Computed values

| Compound | Space group | System | Method | Result | experiment |
|---|---|---|---|---|---|
| AlSb | F-43m | -3% uniaxial strain along [110] | GW (G0W0@PBE) | calculated smallest direct gap 2.207 eV | unstrained AlSb (zincblende, F-43m): smallest direct gap = 2.3 eV (295 K, critical point E0, electroreflectance) |
| Al2NP | R3m | -0.8% biaxial strain in the (0001) plane | PBE+D3(BJ) | shear modulus (Hill average) 56.55 GPa; Young's modulus (Hill average) 146.5 GPa; energy relative to the unstrained cell 1.404 meV/atom; mean in-plane stress, positive in tension -1.734 GPa; Poisson's ratio (Hill average) 0.295 | - |
| hexagonal CdS | - | at 4 GPa | GGA-PBE | volume 24.9 Å³/atom | CdS (P63mc) at ambient pressure: volume = 25.12 Å³/atom (diffraction) |
| zinc-blende ZnS | - | at 5 GPa | GGA-PBEsol | lattice constant a 5.254 Å; density 4.463 g/cm³; mean distance to the nearest neighbour 2.275 Å; shortest distance from S to its first shell of neighbours 2.275 Å; longest distance from S to its first shell of neighbours 2.275 Å; change in volume -5.348 % | ZnS (cubic, F-43m) at ambient pressure: density = 4.08 g/cm³; ZnS (zincblende, F-43m) at ambient pressure: a = 5.409 Å (pure end member of linear composition fit) |
| AlBN2 | R3m | - | GGA-PBE | calculated smallest direct gap 3.937 eV | - |
| Hf2SiGeS2 | P-4m2 | - | PET-OMAD-S (machine-learned potential) | volume 16.5 Å³/atom | - |
| Li4SeS | R-3m | 1 + 1 superlattice | revPBE | calculated band gap 3.09 eV | - |
| NaCl-type MgSe | - | +3% uniaxial strain along [110] | GGA-PBEsol | hole mass (harmonic mean over directions) 0.326 m_e; shear modulus (Hill average) 42.22 GPa; Young's modulus (Hill average) 102.8 GPa; energy relative to the unstrained cell 5.643 meV/atom; uniaxial stress, positive in tension 2.910 GPa | - |